Calculated properties

[SevenNet-l3i5 (machine-learned potential)] KCuF2 (P4/mmm): shear modulus (Hill average) = 16.11 GPa, Young's modulus (Hill average) = 42.97 GPa, elastic constant C11 = 62.03 GPa, elastic constant C12 = 44.53 GPa, elastic constant C13 = 23.91 GPa, elastic constant C33 = 78.10 GPa
[MACE-MPA-0 (machine-learned potential)] Cu2SSe (P3m1), -0.75% uniaxial strain along [0001]: energy relative to the unstrained cell = 0.357 meV/atom, uniaxial stress, positive in tension = -0.815 GPa
[GLLB-SC] perovskite strontium stannate (#62) (remark: doubtful): hole mass (harmonic mean over directions) = 2.288 m_e
[r²SCAN] skutterudite Ru4LaP12: volume = 15.5 Å³/atom
[GGA-PBEsol] cubic barium fluoride (#225): volume = 19.7 Å³/atom [experimental value: volume = 19.86 Å³/atom (diffraction)]
[PBEsol+U] HfTiBa2O6 (#225): calculated smallest direct gap = 2.698 eV
[PBE+D3(BJ)] SnSSe (#156), under uniaxial strain of +1.2% in the [1-100] direction: electron effective mass = 0.31 m_e
[DFT-LDA] molybdenum ditelluride, nanosheet, under an in-plane biaxial strain of +1.2%: electron affinity = 4.07 eV
[HSE06@PBE] Al3GaZn2O8 (#8), under uniaxial strain of -2% in the [001] direction: calculated smallest direct gap = 4.035 eV
[GGA-PBEsol] Ge3Si3N8 (R3), +2% biaxial strain in the (10-10) plane, other dimensions held (remark: doubtful): hole mass (harmonic mean over directions) = 1.270 m_e, energy relative to the unstrained cell = 13.82 meV/atom
[MACE-MPA-0 (machine-learned potential)] Pt3MnO8 (#12): lowest optical phonon at the zone centre (negative if imaginary) = 128.5 cm⁻¹
[MACE-MPA-0 (machine-learned potential)] Mn2Ti (#194), +2.4% biaxial strain parallel to (0001): volume = 13.0 Å³/atom [experimental value: unstrained Mn2Ti (P63/mmc): volume = 13.38 Å³/atom (diffraction)]
[PET-MAD-S 1.6 (machine-learned potential)] Ba3WS6 (Fm-3m), at 6 GPa: volume = 26.5 Å³/atom
[GGA-PBEsol] iron(II,III) sulfide (#227): density of states within about 0.4 eV of the Fermi level = 0.958 states/eV per atom, spin polarisation near the Fermi level = -32.61 %, largest spin moment on one atom = 1.494 μB
[r²SCAN+rVV10] Mo4SSe4Te3 (P3m1): lowest optical phonon at the zone centre (negative if imaginary) = 16.27 cm⁻¹
[r²SCAN] wurtzite gallium arsenide (#186): shear modulus (Hill average) = 47.16 GPa, Young's modulus (Hill average) = 116.2 GPa, energy relative to the zinc blende structure = 12.51 meV/atom [experimental value: GaAs (F-43m): shear modulus = 46.6 GPa, Young's modulus = 117 GPa]
[PET-OMAD-S (machine-learned potential)] molybdenum diboride (#194): elastic constant C44 = 216.7 GPa
[PBE+D3(BJ)] ReWS3Se (#156): density of states within about 0.2 eV of the Fermi level = 0.461 states/eV per atom, spin polarisation near the Fermi level = 19.07 %, largest spin moment on one atom = 0.473 μB
[GGA-PBEsol] Co8Nb3Ta (#160), +1.5% biaxial strain parallel to (0001): calculated band gap = 0.00 eV
[GGA-PBEsol] GeSSe, nanosheet, at the lattice parameters of PtSSe (remark: doubtful): ionization potential = 6.37 eV
[rev-vdW-DF2] MoWV2Te8 (#25), -1.5% biaxial strain parallel to (010): volume = 24.4 Å³/atom
[GW (G0W0 from PBE)] CuAu-ordered Ga2PAs (P-4m2): calculated band gap = 1.65 eV [experimental value: Ga2PAs (alloy, F-43m): band gap = 2.0 eV (300 K)]
[GGA-PBE] PtRh (#166), -1.5% biaxial strain parallel to (10-10): volume = 14.6 Å³/atom
[DFT-LDA] CsKS (F-43m): lowest optical phonon at the zone centre (negative if imaginary) = 92.66 cm⁻¹
[SevenNet-0 (machine-learned potential)] Zn4Se3Te (#8): formation energy = -0.65 eV/atom
[GGA-PBEsol] Zn3Mg2O5 (#44), -2.25% biaxial strain parallel to (001): energy relative to the unstrained cell = 4.067 meV/atom, mean in-plane stress, positive in tension = -2.437 GPa
[GGA-PBEsol] Zn2CdMgS4 (#38): lowest optical phonon at the zone centre (negative if imaginary) = 52.36 cm⁻¹
[PBE+D3] SnCs2BrI5 (#107), -1.2% biaxial strain parallel to (001): volume = 44.9 Å³/atom
[PET-MAD-S 1.6 (machine-learned potential)] AlGaBP3 (#156): lowest optical phonon at the zone centre (negative if imaginary) = 59.79 cm⁻¹
[r²SCAN] Hf2MnAgF11 (#12): magnetic moment = 0.33 μB/atom
[GGA-PBEsol] TaNb2TiC3 (R3m): density of states within about 0.2 eV of the Fermi level = 0.517 states/eV per atom
[PBE+D3(BJ)] In3PSb2 (I-4m2), +1% biaxial strain in the (001) plane: energy relative to the unstrained cell = 1.213 meV/atom, mean in-plane stress, positive in tension = 0.611 GPa